First-principles data

compound  space group  system  functional  mean atomic volume [Å³ per atom]  experiment
tetragonal Mo2 Pt1 Ti3  #123  at 2 GPa  PBEsol  15.1  -
tetragonal Co2 Ge2 Y1  #139  -3% biaxial strain in the (001) plane  r2SCAN  15.0  -
3R-indium(II) selenide  -  -  PET-OMat-S+D3(BJ) (machine-learned potential)  29.3  -
rhombohedral As1 Se2 Tl1  #160  -  HSE06  26.0  As1 Se2 Tl1 (P21/c): volume = 27.29 Å³/atom (293 K, diffraction)
hexagonal B6 Ta1 Ti2  #191  -  r2SCAN-L  8.7  -
rhombohedral Ag1 F6 Na1 Sn2  #146  -  r2SCAN  15.5  -
monoclinic As3 Be2 Ge2 P1  #5  -  SCAN+rVV10  19.0  -
tetragonal H4 Pt1 Sr2  #139  -2% biaxial strain in the (001) plane  HSE06  14.3  -
hexagonal Al1 Ti5  #187  at 10 GPa  LAK  16.4  -
ReNiPdSe6  P312  -  rVV10  20.8  -
tetragonal ordered CdSe0.5Te0.5  #115  -2.25% uniaxial strain along [001]  Stillinger-Weber (force field)  30.5  -
rhombohedral Co2 Ga1 La1  #166  -  PBEsol  17.8  -
tetragonal Ni1 Si4 Ti1  #123  -0.8% biaxial strain in the (100) plane  SevenNet-0 (machine-learned potential)  15.1  -
monoclinic Br4 Cl2 Cs1 Li1 Sn1  #5  -  rev-vdW-DF2  35.8  -
Zn4Si3GeN8  P1  at 3 GPa  r2SCAN  10.4  -
tetragonal In1 Pt2 Sr1 Ti1  #119  -  vdW-DF3-opt1  21.3  -
rhombohedral Al3 Cu1 Ta2  #166  -  r2SCAN  14.8  -
chalcopyrite-type zinc germanium diphosphide  -  -  PBEsol  19.7  volume = 20.05 Å³/atom (diffraction)
monoclinic Al5 N2 P2 Sb1  #8  -  MACE-MPA-0 (machine-learned potential)  16.9  -
tetragonal Co2 Fe8 In1 Sn1  #139  -  PBEsol  12.3  -
trigonal Ir2 Mn1 Sc2 Sn1  #164  -  r2SCAN+rVV10  17.1  -
cubic I1 K2 O6 Y1  #225  +1% biaxial strain in the (001) plane  MACE-MPA-0 (machine-learned potential)  14.8  -
rhombohedral Pb1 S2 Sn1  #166  -  vdW-DF-C09  25.4  -
rhombohedral ordered GaSe0.5S0.5  #160  -  rev-vdW-DF2  23.2  -